First-principles data

WCuAl (space group Imma)
functional: EAM (force field)
remark: without LO-TO splitting
highest zone-center phonon: 460 cm⁻¹

C2H6N10S2 (space group P-1), (001) plane strained biaxially by +1%
functional: HSE06+D3
calculated smallest direct gap: 3.480 eV
energy relative to the unstrained cell: 0.124 meV/atom
mean in-plane stress, positive in tension: 0.451 GPa

Fe3Pt4Al (space group Pmmm)
functional: LDA
volume: 13.2 Å³ per atom

SrTaNO2 (space group Pmc21), under uniaxial strain of +1% in the [010] direction
functional: PBEsol
remark: doubtful
hole mass (harmonic mean over directions): 0.675 m_e

CaC2 (space group P-1)
functional: optB86b-vdW
hole mass (harmonic mean over directions): 2.190 m_e

Ta2W3Mo2 (space group R-3m)
functional: AM05
calculated band gap: 0.00 eV

CaRhCoP2 (space group I-4m2), (100) biaxial strain, ε_∥ = +1.5%, ε_⊥ = 0
functional: N12
magnetic moment: 0.14 μB per atom

CeLi2In (space group P4/mmm)
functional: MS0
formation energy: -0.06 eV per atom

MgAu2CoC (space group P4/mmm), on the lattice of MgRh2CoC
functional: PBEsol
transverse speed of sound in a polycrystal: 2.259 km/s
elastic Debye temperature: 331.2 K

TiSiGe (space group P2/c)
functional: r2SCAN
lattice constant a: 4.875 Å
lattice constant b: 8.651 Å
lattice constant c: 4.871 Å
density: 5.520 g/cm³
mean distance to the nearest neighbour: 2.542 Å
β of the conventional cell: 119.5 °

CO2 (space group P42/mnm), 1.5 GPa
functional: r2SCAN+D3(BJ)
volume: 12.5 Å³ per atom
experiment: CO2 (Pa-3) at ambient pressure: volume = 14.82 Å³/atom (150 K, diffraction)

TlVF8 (space group Amm2), +2% uniaxial strain along [001]
functional: HSE06
calculated band gap: 3.17 eV

Mn5Co6Ge (space group Immm)
functional: PBEsol+DMFT
largest lasting moment of a d shell in the paramagnet: 3.254 μB
largest instantaneous moment of a d shell: 3.477 μB

BaAgAlF6 (space group P312), at 6 GPa
functional: HSEsol
onset of strong absorption (10 per μm): 8.416 eV
reflectance at 589 nm: 3.623 %
refractive index at 589 nm: 1.470
extinction coefficient at 589 nm: 0.000
refractive index at 193 nm: 1.578
extinction coefficient at 193 nm: 0.016

HfSn2SSe5 (space group P3m1), -1.5% uniaxial strain along [1-100]
functional: rev-vdW-DF2
electron effective mass: 0.39 electron masses

BaAu2 (space group P6/mmm)
functional: r2SCAN
elastic constant C13: 32.46 GPa
elastic constant C33: 52.87 GPa
elastic constant C44: 20.55 GPa
Poisson's ratio (Hill average): 0.344
longitudinal speed of sound in a polycrystal: 2.696 km/s
transverse speed of sound in a polycrystal: 1.314 km/s